{"formula": "NaNiO2", "sg": "P21/c", "case": "(001)-plane biaxial strain: +3%", "xc": "GGA-PBEsol", "calculated E_gap [eV]": 0.00}
{"formula": "GaScO3", "sg": "R3c", "case": "on the lattice of GaAlO3", "xc": "GGA-PBE", "mean nearest-neighbour distance [Å]": 1.883, "mean Sc-site bond distance (CN = 6) [Å]": 2.045}
{"formula": "ZrSi3O8", "sg": "Fmm2", "case": "(100)-plane biaxial strain: -1.5%", "xc": "r²SCAN", "remark": "doubtful", "harmonic average of the effective mass of holes over crystal directions [m_e]": 2.119}
{"formula": "SnSSe", "sg": "P63mc", "case": "-0.8% biaxial strain in the (0001) plane", "xc": "PBE+D3(BJ)", "relative change in the (0001) interplanar spacing [%]": 0.718}
{"formula": "B2NAs", "sg": "P3m1", "xc": "GGA-PBE", "density [g/cm³]": 4.630, "mean nearest-neighbour distance [Å]": 1.733, "length of lattice vector a [Å]": 3.016, "c [Å]": 5.034, "mean As-site bond distance (CN = 4) [Å]": 1.981}
{"formula": "HfZrO4", "sg": "P-4m2", "case": "(001)-plane biaxial strain: +1.5%", "xc": "r²SCAN", "energy difference ΔE with respect to the unstrained lattice [meV per atom]": 8.817, "average in-plane stress (tensile positive) [GPa]": 8.656}
{"formula": "Ge5Si9", "sg": "Cm", "case": "+1.2% shear strain between [001] and [010]", "xc": "GGA-PBE", "harmonic average of the effective mass of holes over crystal directions [m_e]": 0.174, "energy difference ΔE with respect to the unstrained lattice [meV per atom]": 0.587, "shear stress [GPa]": 0.762}
{"formula": "spinel Y2CdS4", "sg": "Fd-3m", "case": "(001)-plane biaxial strain: +1.5%", "xc": "GLLB-SC", "harmonic average of the effective mass of holes over crystal directions [m_e]": 0.775}
{"formula": "Li2O", "sg": "Pn-3m", "xc": "PBE+D3(BJ)", "cell volume per atom [Å³ per atom]": 11.6, "experimental value": "Li2O (Fm-3m): volume = 8.22 Å³/atom (diffraction)"}
{"formula": "Ta3W4", "sg": "R3", "xc": "EAM (force field)", "cell volume per atom [Å³ per atom]": 16.7}
{"formula": "RbIn3Se2", "sg": "P6/mmm", "xc": "GGA-PBEsol", "E_f [eV per atom]": -0.33}
{"formula": "In3GaSb4", "sg": "Cm", "case": "(001)-plane biaxial strain: -1%", "xc": "GGA-PBE", "calculated E_gap [eV]": 0.00}
{"formula": "NiSnI6", "sg": "R3", "xc": "r²SCAN0", "maximum site-projected spin moment [μB]": 1.590}
{"formula": "LaCo2Si", "sg": "R-3m", "case": "on the lattice of LaPt2Si", "xc": "GGA-PBEsol", "density of states within about 0.2 eV of the Fermi energy [states/eV per atom]": 1.259, "average Fermi velocity [10⁵ m/s]": 1.980, "spin polarization near the Fermi level [%]": -26.98, "maximum site-projected spin moment [μB]": 0.260}
{"formula": "MgPd3", "sg": "Cmmm", "case": "uniaxial strain ε = -3.6% along [001]", "xc": "DFT-LDA", "remark": "doubtful: the average over energy may be far from the value at the Fermi level itself, and can even change the other way", "density of states within about 0.2 eV of the Fermi energy [states/eV per atom]": 0.750, "average Fermi velocity [10⁵ m/s]": 4.026}
{"formula": "ScI2", "sg": "Fm-3m", "xc": "r²SCAN", "density of states within about 0.2 eV of the Fermi energy [states/eV per atom]": 1.968, "average Fermi velocity [10⁵ m/s]": 1.318}
{"formula": "2H-WSe2", "sg": "P63/mmc", "case": "+1.6% uniaxial strain along [1-100]", "xc": "PBE+D3(BJ)", "energy difference ΔE with respect to the unstrained lattice [meV per atom]": 2.825, "uniaxial stress (tension positive) [GPa]": 2.960}
{"formula": "LiLaSb2O7", "sg": "I-4m2", "case": "(001)-plane biaxial strain: -3%", "xc": "SCAN", "effective mass of electrons [m_e]": 0.30}
{"formula": "CoNi2B3", "sg": "C2/m", "case": "P = 6 GPa", "xc": "GGA-PBEsol", "cell volume per atom [Å³ per atom]": 7.6}
{"formula": "CsRbSnBr6", "sg": "F-43m", "xc": "GGA-PBE", "E_f [eV per atom]": -1.33}
{"formula": "GeSb2Se4", "sg": "R-3m", "case": "(0001)-plane biaxial strain: -1.5%", "xc": "GGA-PBEsol", "relative change in the (0001) interplanar spacing [%]": 2.408}
{"formula": "wurtzite GaN", "sg": "P63mc", "case": "+2% biaxial strain in the (0001) plane, other dimensions held", "xc": "GGA-PBE", "mean nearest-neighbour distance [Å]": 1.990, "minimum first-shell coordination distance d_min of Ga [Å]": 1.990, "longest center-to-vertex distance in the Ga coordination polyhedron [Å]": 1.998}
{"formula": "WSe3", "sg": "P21/c", "xc": "GGA-PBEsol", "cell volume per atom [Å³ per atom]": 22.5}
{"formula": "LaMnZn2", "sg": "P4/mmm", "case": "(001)-plane biaxial strain: -0.75%", "xc": "GGA-PBE", "net spin moment [μB/atom]": 0.82}
{"formula": "NbMo", "sg": "Cmmm", "case": "applied [010]–[001] shear of +1.8%", "xc": "GGA-PBE", "mean nearest-neighbour distance [Å]": 2.781, "minimum first-shell coordination distance d_min of Nb [Å]": 2.781, "longest center-to-vertex distance in the Nb coordination polyhedron [Å]": 2.811}
{"formula": "SiSn", "sg": "Fm-3m", "xc": "revPBE", "E_f [eV per atom]": 0.37}
{"formula": "TlLi2CuO2", "sg": "I4mm", "xc": "PBE+D3", "calculated E_gap [eV]": 0.22}
{"formula": "Mg2SiO4", "sg": "P-3m1", "xc": "SevenNet-0+D3(BJ) (machine-learned potential)", "relative energy E_rel (reference: Pnma structure) [meV per atom]": 63.41}
{"formula": "CdZn3S3Se", "sg": "P3m1", "xc": "WC", "calculated Eg (direct) [eV]": 1.259}
{"formula": "CoNiSi", "sg": "F-43m", "xc": "r²SCAN", "remark": "doubtful", "cell volume per atom [Å³ per atom]": 12.7}
{"formula": "Ga6P5As", "sg": "Cm", "xc": "MACE-MPA-0 (machine-learned potential)", "E_f [eV per atom]": -0.28}
{"formula": "LaH2F", "sg": "P6/mmm", "xc": "GGA-PBE", "ε∞ (isotropic average)": 3.828}